Computed values

rutile NbO2 (P42/mnm)
functional: AM05
remark: doubtful: it includes the strain energy of another functional's geometry
ΔEf: -2.48 eV/atom
observed: formation enthalpy -797 kJ/mol (rutile type)

LaTiNSe2 (I212121)
functional: PBE
ΔEf: -1.41 eV/atom

PdAu6BiIn2 (P3m1)
functional: PBE
ΔEf: -0.07 eV/atom

SnCSi14 (P-42m, No. 111)
functional: LDA
ΔEf: 0.10 eV/atom

B2 RuHf (Pm-3m, No. 221)
functional: AM05
ΔEf: -0.77 eV/atom
observed: formation enthalpy -184 kJ/mol (by calorimetry)

TaZrSi4 (F222, No. 22)
functional: PET-OMat-S (machine-learned potential)
ΔEf: -0.49 eV/atom

NiHfGe (F-43m, No. 216)
functional: MACE-MPA-0 (machine-learned potential)
ΔEf: -0.72 eV/atom

CoAl (cobalt aluminide) (Pmm2, No. 25), initial symmetry Pmm2
functional: PBE
ΔEf: -0.29 eV/atom
observed: CoAl (Pm-3m): formation enthalpy -26 kcal/mol (298 K)

ordered BaZr0.5Ti0.5O3 (Pmm2, No. 25)
functional: PBE
ΔEf: -3.19 eV/atom

ordered Ge0.875Si0.125 (R3, No. 146)
functional: SevenNet-l3i5 (machine-learned potential)
ΔEf: 0.11 eV/atom

HfW3Si3Ge (Pm)
functional: r²SCAN
remark: doubtful: it includes the strain energy of another functional's geometry
ΔEf: -0.07 eV/atom

Bi2P2Se3 (R-3m, No. 166)
functional: PBE
remark: doubtful: it includes the strain energy of another functional's geometry
ΔEf: 0.13 eV/atom

Mn2Ru2SrO9 (Cmcm, No. 63)
functional: PBE+U
ΔEf: -1.84 eV/atom

SnGaMn6 (P-6m2, No. 187)
functional: LDA
remark: doubtful: it includes the strain energy of another functional's geometry
ΔEf: 0.14 eV/atom

NbSi2C3 (P3m1, No. 156)
functional: PET-MAD-S 1.6 (machine-learned potential)
ΔEf: -0.11 eV/atom

WAs2 (I4/mmm)
functional: LDA
remark: doubtful: it includes the strain energy of another functional's geometry
ΔEf: 0.23 eV/atom

Ta5VHf4Si6 (P3, No. 143)
functional: PET-OMAD-S (machine-learned potential)
ΔEf: -0.69 eV/atom

ordered Sn0.5Ge0.25Si0.25O2 (Cmm2, No. 35)
functional: SCAN
remark: doubtful: it includes the strain energy of another functional's geometry
ΔEf: -2.08 eV/atom

Ru2TaSrSi2 (P4mm, No. 99)
functional: LDA
remark: doubtful: it includes the strain energy of another functional's geometry
ΔEf: -0.27 eV/atom

W2NbAl9 (P-1)
functional: PBEsol
remark: doubtful: it includes the strain energy of another functional's geometry
ΔEf: -0.22 eV/atom

AlFeO3 (R-3, No. 148)
functional: PBE+U
ΔEf: -2.54 eV/atom

TaGaTe4 (P2/m, No. 10)
functional: MACE-MPA-0 (machine-learned potential)
remark: doubtful: it includes the strain energy of another functional's geometry
ΔEf: -0.22 eV/atom

Zr4Se3S5 (Cm)
functional: PBE+D3(BJ)
ΔEf: -1.54 eV/atom

ordered In0.5Ga0.5O (R3m, No. 160)
functional: LDA
remark: doubtful: it includes the strain energy of another functional's geometry
ΔEf: -1.48 eV/atom